Computed values

PET-OMAD-S+D3(BJ) (machine-learned potential) predicts that Cu₂AuPS₄ (I4̄2m, no. 121) has a volume of 17.2 Å³/atom.
DFT-LDA predicts that sodium tellurate (I4̄2m, no. 121) has a volume of 17.8 Å³/atom. Experimentally, Na2TeO4 (Pbcn) has a volume of 13.22 Å³/atom (diffraction).
DFT-LDA predicts that YHSeS (Pm) has a volume of 20.8 Å³/atom.
PET-MAD-S 1.6 (machine-learned potential) predicts that ordered Rb₀.₅K₀.₅AuSe₀.₅S₀.₅ (Amm2, no. 38) (+1% biaxial strain in the (001) plane) has a volume of 31.0 Å³/atom.
SevenNet-l3i5+D3(BJ) (machine-learned potential) predicts that ordered ZrSi₀.₅Ge₀.₅O₄ (I4̄m2, no. 119) has a volume of 11.6 Å³/atom.
MACE-MPA-0+D3(BJ) (machine-learned potential) gives In4AlSb5 (I-4m2) a volume of 33.4 Å³/atom.
DFT (PBEsol) predicts that ordered CoPSe₀.₂₅S₀.₇₅ (R3, no. 146) has a volume of 13.0 Å³/atom.
SevenNet-0 (machine-learned potential) predicts that Al₄InBSb₆ (P3m1, no. 156) has a volume of 29.0 Å³/atom.
DFT (PBEsol) gives NbGeP (P4/nmm, no. 129) a volume of 15.6 Å³/atom.
HISS gives Sn₂NiBaGe (I4mm, no. 107) a volume of 23.2 Å³/atom.
vdW-DF3-opt1 predicts that ordered Mg₀.₇₅Hg₀.₂₅S (Cmmm, no. 65) has a volume of 18.5 Å³/atom.
DFT (PBEsol) predicts that Ga₂InCo₃Sc₆ (Cmmm, no. 65) has a volume of 17.1 Å³/atom.
PET-OMat-S (machine-learned potential) predicts that V2B3 (Cmcm) has a volume of 8.4 Å³/atom. In the lab, V2B3 (Cmcm) shows a volume of 8.41 Å³/atom (diffraction).
DFT (PBEsol) gives ZrPtZn (P-62m) a volume of 17.0 Å³/atom.
r2SCAN+rVV10+SOC predicts that ordered In₀.₅Ga₀.₅Se₀.₇₅Te₀.₂₅ (R3m, no. 160) has a volume of 28.4 Å³/atom.
r2SCAN+D3(BJ)-ATM+SOC gives AgAl₂Sc₃Se₈ (R3m, no. 160) a volume of 23.6 Å³/atom.